First-principles data

Er₂NiAs₂ [P6₃/mmc] was studied in r²SCAN, where its V/N equals 20 Å^3/atom.
Tl₂CeBr₅ [Pnma] was studied in r2SCAN+U, where its V/N equals 33 Å^3/atom.
Experimentally, Na3OsO4(OH)2 (P21/m) has a volume of 11.71 Å³/atom (293 K, diffraction). Na₃OsO₄(OH)₂ [P2₁/m] was studied in r²SCAN, where its V/N equals 11 Å^3/atom.
LaPd2O4 [I41/a] was studied in r²SCAN, where its V/N equals 13 Å^3/atom.
BiAl2Se4 [P4/nnc] was studied in r2SCAN+rVV10, where its V/N equals 27 Å^3/atom.
In the lab, Pr4NS3Cl3 (P63mc) shows a volume of 23.27 Å³/atom (diffraction). Within r²SCAN, Pr₄NS₃Cl₃ [P6₃mc] is found to have a V/N of 24 Å^3/atom.
Within r2SCAN+U, AgNiF₃ [Cmcm] is found to have a V/N of 12 Å^3/atom.
Measurements on AcOCl (P4/nmm) find a volume of 21.31 Å³/atom (diffraction). AcOCl [P4/nmm] was studied in r²SCAN, where its V/N equals 22 Å^3/atom.
Hf₄TiC₅ [I4/m] was studied in r²SCAN, where its V/N equals 12 Å^3/atom.
Within r2SCAN+U, K₄CoO₄ [P4₂/nmc] is found to have a V/N of 18 Å^3/atom.
Ag₃PSe₄ [P4̄3n] was studied in r²SCAN, where its V/N equals 24 Å^3/atom.
Li₄Ca(BO₃)₂ [Pnnm] was studied in r²SCAN, where its V/N equals 10 Å^3/atom.
When Eu(ClO4)3 (P63/m) is measured, the volume is 13.31 Å³/atom (diffraction). Within r²SCAN, Eu(ClO4)3 [P63/m] is found to have a V/N of 14 Å^3/atom.
Within r2SCAN+rVV10, Ba₂Sr₂P₂O [I4/mmm] is found to have a V/N of 28 Å^3/atom.
Within r2SCAN+rVV10, Ag3CuIn4Te8 [P-4] is found to have a V/N of 32 Å^3/atom.
AgGaSiS₄ [I4̄] was studied in r²SCAN, where its V/N equals 22 Å^3/atom.
Within r2SCAN+rVV10, MgZnTe₂ [R3m] is found to have a V/N of 31 Å^3/atom.
In experiments on BaBe2Si2O7 (Pmn21), the volume is 11.17 Å³/atom (diffraction). Within r²SCAN, BaBe₂Si₂O₇ [Pmn2₁] is found to have a V/N of 11 Å^3/atom.
Measurements on NiP2 (C2/c) find a volume of 14.50 Å³/atom (diffraction). cubic NiP₂ was studied in r²SCAN, where its V/N equals 13 Å^3/atom.
Within r²SCAN, NH₄BePO₄ [Pna2₁] is found to have a V/N of 8 Å^3/atom.
Ag₂BiAsSe₄ [Imma] was studied in r²SCAN, where its V/N equals 23 Å^3/atom.